DFT results

Compound & Space group & Theory & Result & lab value \\
\hline
Ge13Si3 & Cm & GFN1-xTB (tight binding) & volume 23.9 Å³ per atom & - \\
InSc4N5 & R-3m & HSE & theoretical band gap 1.52 eV & - \\
ScSb & P63/mmc & PET-OMat-S (machine-learned potential) & bulk modulus 52 GPa & ScSb (Fm-3m): bulk modulus 58 GPa (powder, synchrotron X-ray diffraction under pressure) \\
MgIn2SbP & P63mc & GGA-PBE & density of states within about 0.2 eV of the Fermi level 0.218 states/eV per atom & - \\